Computed values

- ilmenite NbLiO₃ (0001), 4.7 Å film: HSE06@PBE theoretical band gap Eg 6.1 eV; vs measured: bulk NbLiO3 (R3c): band gap = 4.0 eV (approximate)
- BiAgSeS [P2/m, no. 10]: HSE06 theoretical band gap Eg 0.7 eV
- TiO₂-II (010), 5.5 Å film: PBEsol theoretical band gap Eg 2.8 eV; vs measured: TiO2 (Pbcn): band gap = 3.18 eV (powder, nanostructure, valence-loss EELS and UV-VIS diffuse reflectance)
- Ru4GeSi [Pmn21]: LDA theoretical band gap Eg 0.0 eV
- Cd₂SeS [P4̄m2, no. 115]: LDA theoretical band gap Eg 0.6 eV
- zinc-blende CdSe (110), 10.8 Å film: PBE+D3(BJ) theoretical band gap Eg 1.3 eV; vs measured: bulk CdSe (sphalerite, F-43m): band gap = 1.7 eV (300 K, direct)
- ZnCdS₂ [P3m1, no. 156]: rev-vdW-DF2 theoretical band gap Eg 1.1 eV
- Ga₂InN₃ (100) [Cmc2₁, no. 36], 10.0 Å film: PBE theoretical band gap Eg 1.2 eV
- Bi₂Sb₂S₃Te₃ [C2/m, no. 12], sheet, 2 layers: revTPSS theoretical band gap Eg 0.5 eV
- β-Si₃N₄ (0001), 7.3 Å film: PBE theoretical band gap Eg 1.9 eV; vs measured: bulk Si3N4 (amorphous): band gap = 5.0 eV (approximate value)
- LiGeSi (112̄0) [R3m, no. 160], 11.6 Å film: r2SCAN+D3(BJ)-ATM theoretical band gap Eg 0.0 eV
- Al3P2As [Imm2], (010) surface, 11.8 Å film: PBE+D3 theoretical band gap Eg 1.0 eV
- Mg2ZnO3 [C2/m], (010) surface, 4.5 Å film: HSE06@PBE theoretical band gap Eg 2.5 eV
- CsCl-type AuCs: rSCAN theoretical band gap Eg 1.4 eV; vs measured: optical gap = 2.5 eV (strong excitonic absorption threshold, weaker absorption at lower energies, optical absorption)
- AlInS₃ (101̄0) [R3̄, no. 148], 7.3 Å film: LDA theoretical band gap Eg 1.3 eV
- Cu₄AgCo₂ (100) [C2/m, no. 12], 15.8 Å film: r2SCAN theoretical band gap Eg 0.0 eV
- ScIn2AlN4, (010) film, about 8 Å thick (on the ordered crystal's own axes): HSEsol theoretical band gap Eg 2.2 eV
- AlSe [C2/m], sheet, 4 layers: r2SCAN+D3(BJ) theoretical band gap Eg 1.6 eV
- Ge2BiSb3Te5Se3 [Cm]: HSE06 (remark: doubtful: the step to a band edge, which was taken from another method's bands, may not hold here) theoretical band gap Eg 0.5 eV
- SnTe2 [Pa-3]: PBEsol theoretical band gap Eg 0.0 eV
- rock-salt MgS (001), 12.9 Å film: PBE theoretical band gap Eg 2.7 eV
- ZnCdMg₂O₄ (112̄0) [P3m1, no. 156], 6.6 Å film: HSE06 theoretical band gap Eg 3.2 eV
- Cd₄SeS₃ [P4̄3m, no. 215]: LDA theoretical band gap Eg 0.7 eV
- NbKS₃ [R3m, no. 160]: LDA theoretical band gap Eg 0.4 eV